Calculated properties

DFT-PBEsol run on FePtNi2 (Pmm2) finished: longest distance from Fe to its first shell of neighbours = 2.646 Å
DFT (LDA) run on ordered In0.5Ga0.5Se (I222) finished: volume = 24 Å³ per atom
optB88-vdW run on Ga2Se2Te (R3m) finished: formation energy = -0.3 eV per atom
DFT-PBE run on TiVO4 (Cmmm), on the lattice of TiNbO4 finished: mean distance to the nearest neighbour = 1.966 Å, mean distance from the V site to its 6 nearest neighbours = 1.991 Å
DFT-PBEsol run on LuBiGa2O6 (P4/mmm) finished: bulk modulus = 197 GPa
PET-OMat-S (machine-learned potential) run on HfPdSi2 (Pmc21) finished: shear modulus (Hill average) = 39.60 GPa, Young's modulus (Hill average) = 107.6 GPa, Poisson's ratio (Hill average) = 0.359, longitudinal speed of sound in a polycrystal = 4.554 km/s, transverse speed of sound in a polycrystal = 2.136 km/s, elastic Debye temperature = 282.3 K
PET-OMat-S (machine-learned potential) run on Cd2Ge (Fm-3m) finished: volume = 24 Å³ per atom
DFT-PBE run on TiCoRu3Si10 (R3m) finished: density of states within about 0.4 eV of the Fermi level = 0.420 states/eV per atom
DFT-PBEsol run on Cd5S2SeTe2 (R3m), -2% biaxial strain in the (0001) plane finished: volume = 28 Å³ per atom
DFT-r2SCAN run on GeSe2, sheet finished: electron affinity = 5.7 eV
DFT-r2SCAN run on YTaO4 (P21), +1% biaxial strain in the (001) plane finished: computed smallest direct gap = 3.689 eV; vs experiment: unstrained YTaO4 (C2/c): optical gap 5.0 eV (single crystal, absorption edge from Tauc plots of polarized transmittance)
PET-OMAD-S (machine-learned potential) run on In3P2Sb (P3m1), -1% biaxial strain in the (0001) plane finished: energy relative to the unstrained cell = 1.900 meV/atom, mean in-plane stress, positive in tension = -1.090 GPa
DFT-PBE run on ordered Ge0.5Si0.5O2 (Pmma) finished: lattice constant a = 5.432 Å, lattice constant b = 5.458 Å, lattice constant c = 7.768 Å, density = 2.375 g/cm³, mean distance to the nearest neighbour = 1.653 Å
revTPSS run on ordered Ge0.25Si0.75O2 (P3m1) finished: computed band gap = 5.2 eV
DFT-PBE run on TiZr4O10 (I4/mmm) (remark: doubtful: it includes the strain energy of another functional's geometry) finished: formation energy = -3.3 eV per atom
MS2 run on Fe5Co4Pd (P4/mmm) finished: computed band gap = 0.0 eV
HSE06@PBE run on Ga3PAs2 (Imm2), +1.12% shear strain between [010] and [100] finished: computed band gap = 1.7 eV
DFT-r2SCAN run on ordered MoS1.5Se0.5 (P3m1), +1% uniaxial strain along [1-100] finished: computed band gap = 0.8 eV; vs experiment: MoS1.5Se0.5 (alloy, P63/mmc): optical gap 1.79 eV (1 layer, photoluminescence)
PBE+rVV10L run on TiNbRu2 (P4/mmm), +3.6% shear strain between [110] and [001] finished: computed band gap = 0.0 eV
MACE-MPA-0 (machine-learned potential) run on ordered Mg0.25Cd0.25Zn0.5S (Cm) finished: lowest optical phonon at the zone centre (negative if imaginary) = 55.83 cm⁻¹
DFT-PBEsol run on V2WCN2 (Amm2), +4.5% biaxial strain in the (001) plane finished: energy relative to the unstrained cell = 89.72 meV/atom, mean in-plane stress, positive in tension = 32.52 GPa
DFT-PBEsol run on BaPtSi3 (I4mm), -1.5% uniaxial strain along [001], other dimensions held (remark: without LO-TO splitting) finished: highest zone-center phonon = 363 cm⁻¹
MACE-MPA-0 (machine-learned potential) run on ScTiSO6 (P312) finished: shear modulus (Hill average) = 88.71 GPa, Young's modulus (Hill average) = 225.6 GPa, elastic constant C11 = 308.6 GPa, elastic constant C12 = 110.5 GPa, elastic constant C13 = 98.98 GPa, elastic constant C33 = 253.9 GPa
DFT (LDA) run on GaInAsN (P3m1) finished: volume = 18 Å³ per atom